When W$_{3}$MoSe$_{2}$Te$_{6}$ (Pm) (-4.5% biaxial strain in the (001) plane) is calculated with rev-vdW-DF2, the electronic DOS in a window of about ±0.4 eV centered on the Fermi energy is 0.317 states/eV per atom, the strain energy is 60.49 meV atom⁻¹ and the average in-plane stress (tensile positive) is -9.194 GPa. When ZrTaC$_{2}$ (R$\bar{3}$m) (+1.5% shear strain between [1-100] and [0001]) is calculated with revTPSS, the electronic DOS in a window of about ±0.2 eV centered on the Fermi energy is 0.283 states/eV per atom, the average electron speed at the Fermi level is 7.244 10⁵ m/s, the strain energy is 2.039 meV atom⁻¹ and the shear stress component is 3.593 GPa. When HfZrS$_{4}$ (I$\bar{4}$m2) is calculated with hybrid DFT (HSE06), the calculated smallest valence-to-conduction band gap at the same k-point is 1.460 eV. We ran PET-OMat-S (machine-learned potential) on SO$_{3}$ (R$\bar{3}$c) and found that its average volume per atom is 8 Å3/atom. Experiment gives SO3 (Pna21) a volume of 14.49 Å³/atom (diffraction). When Re$_{2}$Co$_{4}$TlGa (R$\bar{3}$m) is calculated with DFT (PBE) (remark: not the ground state), the average volume per atom is 14 Å3/atom. We ran PET-OMat-S (machine-learned potential) on CdP$_{2}$SnS$_{6}$ (R$\bar{3}$) (R-3 order with 0% unlike pairs) (remark: doubtful: it includes the strain energy of another functional's geometry) and found that its ΔE relative to the R3 configuration is 2.526 meV atom⁻¹. When Pt2AgCu3 (Pm) is calculated with EAM (force field) (remark: without LO-TO splitting), the highest-frequency Γ mode without LO–TO splitting is 243 cm^-1. We ran DFT-LDA on ScCoSi (Pnma) and found that its average volume per atom is 14 Å3/atom. When SnWS$_{3}$Se (P3m1) (-1% biaxial strain in the (0001) plane) is calculated with r²SCAN+D3(BJ), the average volume per atom is 20 Å3/atom. We ran TASK on WSeTe (P6$_{3}$mc) (+2% uniaxial strain along [11-20], other dimensions held) and found that its hole effective mass (harmonic mean over directions) is 0.785 mₑ. When GeBiSbTe4 (No. 119) is calculated with DFT (PBE), the lattice parameter a is 6.178 Å, the lattice constant c is 12.28 Å, the density is 6.472 g cm⁻³ and the average nearest-neighbor distance is 3.038 Å. We ran PBE0 on rutile SnO$_{2}$ and found that its calculated E$_{g}$ is 3.5 eV. In the lab, it shows a band gap of 3.6 eV (bulk). We ran DFT (r2SCAN) on Cs4CdAsP (R3m) and found that its enthalpy of formation is -0.5 eV per atom. We ran DFT (PBEsol) on GaAl$_{2}$ (P$\bar{3}$m1) (+2.4% biaxial strain in the (0001) plane) (remark: doubtful: the k-mesh, or the interpolation on it, may be too coarse) and found that its lowest zone-center optical phonon frequency (negative if imaginary) is 75.67 cm^-1. We ran DFT (PBE) on rutile GeO2 (P42/mnm) and found that its average volume per atom is 10 Å3/atom. In experiments on it, the volume is 9.20 Å³/atom (diffraction). When Sc4InN5 (Immm) is calculated with DFT (r2SCAN), the hole effective mass (harmonic mean over directions) is 0.487 mₑ, the isotropic shear modulus μ (Hill approximation) is 146.2 GPa, the polycrystalline Young's modulus (Hill) is 355.1 GPa, the Poisson's ratio (Voigt–Reuss–Hill average) is 0.214 and the longitudinal wave velocity of the polycrystalline aggregate is 8.789 km/s. We ran revPBE on Co$_{2}$NiCu$_{2}$ (R3m) (-1.5% biaxial strain in the (0001) plane) and found that its electronic DOS in a window of about ±0.2 eV centered on the Fermi energy is 0.722 states/eV per atom, its spin polarisation near the Fermi level is -53.19 % and its highest spin moment of any atom is 1.667 Bohr magnetons. When HfPtSe$_{4}$ (P2/m) (at 4 GPa) is calculated with PBE+D3(BJ), the average volume per atom is 21 Å3/atom. When ZrTiN2 (R-3m) is calculated with DFT (r2SCAN) (remark: doubtful: it includes the strain energy of another functional's geometry), the enthalpy of formation is -1.9 eV per atom. When RbKNiO$_{2}$ (C2/c) is calculated with DFT (r2SCAN), the magnetic moment is 0.0 μB/atom. We ran DFT (PBEsol) on SnZnO$_{2}$ (P4mm) (at 4 GPa) and found that its calculated E$_{g}$ is 0.9 eV. When LaSO (Cmce) (+1.5% uniaxial strain along [100]) is calculated with DFT (PBEsol), the electron effective mass is 0.64 mₑ. We ran GFN1-xTB (tight binding) on GaP and found that its isotropic shear modulus μ (Hill approximation) is 39.55 GPa, its polycrystalline Young's modulus (Hill) is 99.53 GPa, its relative total energy (Pa$\bar{3}$ phase taken as zero) is -169.5 meV atom⁻¹, its Poisson's ratio (Voigt–Reuss–Hill average) is 0.258, its empirically estimated Vickers hardness is 5.972 GPa and its longitudinal wave velocity of the polycrystalline aggregate is 5.718 km/s. In the lab, it shows a shear modulus of 55.3 GPa (isotropic average of measured elastic constants), a Young's modulus of 140 GPa, a Poisson's ratio of 0.244 (isotropic average of measured elastic constants), a Knoop hardness of 945 kgf/mm² (sphalerite, 25 g load) and a longitudinal speed of sound of 6.32 km/s (298 K). When WMo$_{2}$VSeO$_{7}$ (Cm) is calculated with r²SCAN+rVV10, the electronic DOS in a window of about ±0.4 eV centered on the Fermi energy is 0.168 states/eV per atom. We ran SCAN on KBaFe4As4 (C2/m) and found that its magnetic moment is 0.8 μB/atom. We ran DFT (r2SCAN) on LaCuGa$_{2}$ (Cmmm) (at 9 GPa) and found that its calculated E$_{g}$ is 0.0 eV. We ran DFT (PBEsol) on GdS (Fm$\bar{3}$m) (+3% biaxial strain in the (11-20) plane) and found that its density is 7.190 g cm⁻³, its average nearest-neighbor distance is 2.774 Å, its minimum distance from Gd to its nearest neighbors is 2.774 Å, its distance from Gd to its farthest first-shell neighbor is 2.843 Å and its (11$\bar{2}$0) out-of-plane strain is -2.062 %. Measurements on unstrained GdS (cubic, Fm-3m) find a density of 7.26 g/cm³. When Zn$_{7}$S$_{4}$Se$_{3}$ (R3m) (+1.6% biaxial strain in the (0001) plane) is calculated with mBJ, the hole effective mass (harmonic mean over directions) is 0.591 mₑ. We ran DFT (PBEsol) on Pb2SeTe (R-3m) (on the lattice of Sn2SeTe) and found that its isotropic shear modulus μ (Hill approximation) is 32.92 GPa, its polycrystalline Young's modulus (Hill) is 84.99 GPa, its elastic stiffness coefficient c$_{11}$ is 111.9 GPa, its elastic stiffness coefficient c$_{12}$ is 34.97 GPa and its elastic stiffness coefficient c$_{13}$ is 57.47 GPa. We ran DFT (PBEsol) on LiCuZr$_{4}$Sb$_{6}$ (I$\bar{4}$2m) (-1% uniaxial strain along [110]) (remark: doubtful) and found that its strain energy is 0.361 meV atom⁻¹. We ran rev-vdW-DF2 on Ge$_{2}$Al$_{2}$Te$_{5}$ (P$\bar{3}$m1) and found that its lattice parameter a is 4.100 Å, its lattice constant c is 16.80 Å, its density is 5.685 g cm⁻³, its average nearest-neighbor distance is 2.859 Å, its minimum distance from Al to its nearest neighbors is 2.733 Å and its distance from Al to its farthest first-shell neighbor is 3.001 Å. When Sc$_{2}$GaN$_{3}$ (P3m1) (P3m1 order with 17% unlike pairs) is calculated with DFT (r2SCAN), the average volume per atom is 13 Å3/atom.